DFT results

Zn3Se2Te (P63mc) | PBEsol+U | calculated widest gap near the Fermi level: 0.469 eV | calculated gap between filled and empty levels: 0.469 eV
PdPt7 (#225), Au at the Pt position (Au_Pt) (next to 12 Pt), site fraction 1/28 | SevenNet-l3i5 (machine-learned potential) | substitution energy: 0.31 eV
2H-WS2 (P63/mmc), Si substituting for S, 1 in 16 | rev-vdW-DF2 (remark: doubtful: it includes the strain energy of another functional's geometry) | substitution energy: 3.73 eV
Zn2Zr3Sc2 (#160), Mg at the Zn position (Mg_Zn) (next to 4 Sc, 3 Zn and 4 Zr), site fraction 1/8 | optB88-vdW (remark: doubtful: the average over energy may be far from the value at the Fermi level itself, and can even change the other way) | density of states within about 0.4 eV of the Fermi level: 0.811 states/eV per atom
AuScCaTe3 (#11) | PBEsol | lattice constant a: 7.974 Å | lattice constant b: 4.115 Å | lattice constant c: 9.879 Å
PdNiIn4 (Fmmm), Pb substituting for In, 1 in 16 | r2SCAN | substitution energy: 0.49 eV
Al2Rh2Ca (#129) | TASK | density of states within about 0.2 eV of the Fermi level: 0.315 states/eV per atom
PbCdRb2 (#63), In at the Pb position (In_Pb), site fraction 1/8 | r2SCAN | lattice constant a: 11.43 Å | lattice constant b: 8.903 Å | lattice constant c: 6.782 Å | mean distance from the doped site to its 2 nearest neighbours: 2.825 Å | change in volume per atom: 0.120 %
Ru5Nb2Ta (#55), Ti at the Ta position (Ti_Ta), site fraction 1/4 | r2SCAN | substitution energy: -0.49 eV
strontium titanium oxide (SrTiO3) (#11), (100) surface plane, film 21.5 angstroms in thickness | r2SCAN | calculated smallest direct gap: 3.873 eV [experiment: bulk SrTiO3 (cubic perovskite, Pm-3m): smallest direct gap = 3.77 eV (single crystal, 300 K, spectroscopic ellipsometry)]
GaIn3Sc2N6 (#12) | PBEsol | bulk modulus: 193 GPa
CoTi (#62), (010) surface plane, film 12.2 angstroms in thickness | HSE06 | calculated band gap: 0.00 eV [experiment: bulk CoTi (Pm-3m): band gap = 0 eV (a metal, no gap)]
Pb5S2SeTe2 (#5) | HSE06 | calculated widest gap near the Fermi level: 0.815 eV | calculated gap between filled and empty levels: 0.815 eV
Ga8Te2Se5S (#1), Bi at the Te position (Bi_Te) (site 2 of 2), site fraction 1/4 | vdW-DF-cx (remark: doubtful: it includes the strain energy of another functional's geometry) | substitution energy: 1.09 eV
Sn4CdTe5 (#79), (110) surface plane, film 13.9 angstroms in thickness | r2SCAN | electron affinity: 4.19 eV
IrNb8 (#139) | vdW-DF2 | calculated band gap: 0.00 eV